DFT results

Compound, Space group, Case, observed, Method, V/N [Å³ per atom]
SnGe, Pmma, at 2 GPa, -, PET-OMat-S (machine-learned potential), 29
TaMo5, Cmmm, +2% (001) biaxial strain, -, r²SCAN, 16
TaNbCo2Si2, P-4m2, -0.75% biaxial strain in the (001) plane, -, r2SCAN+rVV10, 14
ZnCrF6, R-3, uniaxially strained by +1.2% along [0001], -, MACE-MPA-0 (machine-learned potential), 14
Nb5Bi, Cmmm, -, -, GGA-PBEsol, 19
MgHgS2, Cm, -, -, N12, 24
wurtzite InP, P63mc, -4.5% (10-10) biaxial strain, unstrained InP (F-43m): volume 25.03 Å³/atom (diffraction), GFN1-xTB (tight binding), 25
TaNi6Cd, P4/mmm, -, -, HISS, 12
Hg2Zn2S3Se, R3m, -, -, r²SCAN, 23
Al2P, P-3m1, -, -, optB86b-vdW, 17
CdO, R3m, -, CdO (Fm-3m): volume 12.94 Å³/atom (diffraction), DFT-LDA, 15
ZrSn2S2Se4, C2/m, 1 GPa, -, r2SCAN+D3(BJ), 24
WSTe, R3m, -, -, rVV10, 22
Ti2MoPd, Fm-3m, -, -, GGA-PBEsol, 15
In3Al2AsSb4, R3m, -, -, optB88-vdW, 33
SrRuZn, P-6m2, -, -, GGA-PBEsol, 22
W2S3Te, Imm2, -, -, rVV10, 21
Ni3Zn, Pm-3m, -, -, r²SCAN, 11
WRh, Pmma, -, -, r²SCAN, 15
Ag3TiF7, R3m, uniaxially strained by -2% along [11-20], -, r²SCAN, 13
GeS2, P21/c, -, GeS2 (I-42d): volume 22.88 Å³/atom (diffraction), DFT-LDA, 22
ZnTe, P3m1, -, ZnTe (F-43m): volume 28.22 Å³/atom (diffraction), r²SCAN, 29
CSi7, R3m, -, -, r²SCAN, 18
SrAuAs, Cmcm, -, -, r2SCAN+D3(BJ)-ATM, 24